Calculated properties

SevenNet-0 (machine-learned potential) run on Fe2Co3Pt7Ni2 in P4mm (remark: without LO-TO splitting) finished: highest zone-center phonon = 273 cm⁻¹
GFN1-xTB (tight binding) run on anatase TiO2, under biaxial strain of +2% in the (001) plane (remark: without LO-TO splitting) finished: highest zone-center phonon = 496 cm⁻¹; vs experimental value: unstrained TiO2 (anatase, I41/amd): highest zone-centre phonon = 639 cm⁻¹ (powder, Raman)
PET-MAD-S 1.6 (machine-learned potential) run on Au4AsF in P-43m (remark: without LO-TO splitting) finished: highest zone-center phonon = 344 cm⁻¹
MACE-MPA-0 (machine-learned potential) run on CoPtFe2 in P2/m (remark: without LO-TO splitting) finished: highest zone-center phonon = 229 cm⁻¹
PET-MAD-S 1.6 (machine-learned potential) run on AlScY2N4 in R3m (remark: without LO-TO splitting) finished: highest zone-center phonon = 658 cm⁻¹
MACE-MPA-0 (machine-learned potential) run on Li12Mn4SO11 in Amm2 (remark: not the ground state; without LO-TO splitting) finished: highest zone-center phonon = 664 cm⁻¹
PET-OMat-S (machine-learned potential) run on CoSb2O4 in P42/mbc (remark: without LO-TO splitting) finished: highest zone-center phonon = 698 cm⁻¹
DFT-LDA run on TaAsI in P-6m2 (remark: without LO-TO splitting) finished: highest zone-center phonon = 215 cm⁻¹